DFT results

Ga4SeS3 (space group P3m1) (-2.4% biaxial strain in the (0001) plane) was studied in PET-MAD-S 1.6+D3(BJ) (machine-learned potential), where its V/N equals 21.3 Å^3/atom. Within r²SCAN, silver thiophosphate (space group Pmn2_1) (biaxially strained by +2.4% in the (001) plane) is found to have a V/N of 21.8 Å^3/atom. When unstrained Ag3PS4 (Pmn21) is measured, the volume is 21.32 Å³/atom (diffraction). Co3Cd3Al7 (space group P6_3/mmc) was studied in PBE, where its V/N equals 15.8 Å^3/atom. Within MACE-MPA-0 (machine-learned potential), TaNbC2 (space group P-6) is found to have a V/N of 12.5 Å^3/atom.